First-principles data

Task: estimate the DFT (LDA) result for triclinic Cs2SeSO5 in P1.
Answer: mean atomic volume 22.1 Å^3/atom

Task: estimate the r²SCAN+SOC result for LaScPt2Zn in I-4m2.
Answer: mean atomic volume 20.8 Å^3/atom

Q: What does r²SCAN+SOC give for tetragonal LaZnGe2Si in I4mm?
A: The mean atomic volume is 20.2 Å^3/atom.

Q: What does optPBE-vdW give for hexagonal Pt3Sn in P63/mmc?
A: The mean atomic volume is 17.0 Å^3/atom.
Experiment gives Pt3Sn (Pm-3m) a volume of 16.00 Å³/atom (diffraction).

Q: What does DFT (LDA) give for orthorhombic TiMoSi4C6 in Pmm2?
A: The mean atomic volume is 11.0 Å^3/atom.

Q: What does MS-PBEl give for zinc-blende ZnS in F-43m (-1% biaxial strain in the (110) plane)?
A: The mean atomic volume is 19.9 Å^3/atom.
Experiment gives unstrained ZnS (F-43m) a volume of 19.09 Å³/atom (diffraction).

Task: estimate the r²SCAN+rVV10 result for Li2ClBr in R-3m.
Answer: mean atomic volume 18.2 Å^3/atom

Task: estimate the DFT (r2SCAN) result for orthorhombic Ti3WRu4 in Pmmm.
Answer: mean atomic volume 14.5 Å^3/atom

Q: What does MACE-MPA-0 (machine-learned potential) give for trigonal CeZrPd2Sb2 in P-3m1 (remark: not the ground state)?
A: The mean atomic volume is 22.0 Å^3/atom.

Q: What does PET-OMat-S (machine-learned potential) give for orthorhombic Mn5Pt in Cmmm?
A: The mean atomic volume is 12.9 Å^3/atom.

Q: What does DFT (LDA) give for orthorhombic SiSSe in Cmmm?
A: The mean atomic volume is 23.2 Å^3/atom.

Q: What does vdW-DF3-opt2 give for tetragonal Si5C in I-4m2?
A: The mean atomic volume is 16.6 Å^3/atom.